When a (001)-oriented scheelite GdNbO4 surface (5.5 Å thin film) is calculated with HSE06, the max. atomic spin moment ms is 6.912 μ_B.

We ran r2SCAN on triclinic VOF2 (P1) and found that its max. atomic spin moment ms is 1.370 μ_B.

When alpha-CoC4N6 is calculated with r2SCAN+rVV10, the max. atomic spin moment ms is 0.899 μ_B. Experiment gives it an ordered moment of 2.67 μB (for Co, neutron powder diffraction).

When cubic GdNiBi (F-43m) is calculated with r2SCAN, the max. atomic spin moment ms is 6.836 μ_B.

When F on the O site (5-fold site) in trigonal Rb2Sb2Al2O7 (P-3m1) (1/14 substitution) is calculated with r2SCAN (remark: doubtful: two programs disagree under PBEsol), the max. atomic spin moment ms is 0.310 μ_B.

When Re on the Zn site in ilmenite-type ZnSnO3 (R-3) (1/8 substitution) is calculated with revPBE0 (remark: doubtful: differences from other cells or methods may come from unequal k-meshes, smearings or other settings), the max. atomic spin moment ms is 1.837 μ_B.

When GdYNb2O8 (I-4m2) is calculated with BEEF-vdW, the max. atomic spin moment ms is 6.760 μ_B.

When hexagonal Gd2O3 (P-3m1) is calculated with BEEF-vdW, the max. atomic spin moment ms is 6.756 μ_B.

When M-type GdTaO4 (C2/c) is calculated with vdW-DF2, the max. atomic spin moment ms is 6.759 μ_B.

We ran r2SCAN on hexagonal La4MnOS6 (P6_3mc) (remark: not the ground state) and found that its max. atomic spin moment ms is 4.398 μ_B.

When CaMn2SnO6 (R3) is calculated with r2SCAN, the max. atomic spin moment ms is 4.105 μ_B.

We ran r2SCAN on tetragonal CdFe2O4 (I4_1/amd) and found that its max. atomic spin moment ms is 4.031 μ_B.

We ran PBEsol on the (11-20) surface of CuCrS2 (R3m) (5.2 Å film) and found that its max. atomic spin moment ms is 3.006 μ_B.

When a (110) film of Cs2LiFeCl6 (about 14 Å thick, with I for the outermost Cl) is calculated with TASK, the max. atomic spin moment ms is 4.029 μ_B.

When monoclinic CrPO5 (Cc) is calculated with r2SCAN, the max. atomic spin moment ms is 0.884 μ_B.

We ran DD-r2SCANH on a neutral vacant P site in monoclinic RbNaCuP (P2_1/m) (periodic cell with 32 atoms) (remark: doubtful: the result may have an error that comes from the set-up or the analysis) and found that its max. atomic spin moment ms is 0.025 μ_B.

When a (11-20)-oriented trigonal KGeVCl6 surface (P312) (9.8 Å thin film) is calculated with TASK, the max. atomic spin moment ms is 2.077 μ_B.

When a (100)-oriented tetragonal PuOs2Si2 surface (I4/mmm) (4.1 Å thin film) is calculated with r2SCAN (remark: doubtful: the result may have an error that comes from the set-up or the analysis), the max. atomic spin moment ms is 4.738 μ_B.

We ran r2SCAN+rVV10 on Rb3CrH6 (Fm-3m) and found that its max. atomic spin moment ms is 2.348 μ_B.

When a neutral Ni vacancy in TiFeNiAl (F-43m) (32-atom cell) is calculated with PBEsol (remark: doubtful: the cell, or its vacuum, may be too small for this result), the max. atomic spin moment ms is 0.747 μ_B.

We ran HSEsol on orthorhombic KScRu2O6 (Imm2) and found that its max. atomic spin moment ms is 1.195 μ_B.

We ran r2SCAN-L on Hg substituting for Ga in Ga2MnWO8 (Cmmm) (1 in 8) and found that its max. atomic spin moment ms is 2.671 μ_B.

When β-NiB4O7 is calculated with r2SCAN+rVV10, the max. atomic spin moment ms is 1.705 μ_B.

When a (010)-oriented monoclinic CaIrO4 surface (P2_1/c) (5.1 Å thin film) is calculated with HSE06, the max. atomic spin moment ms is 0.389 μ_B.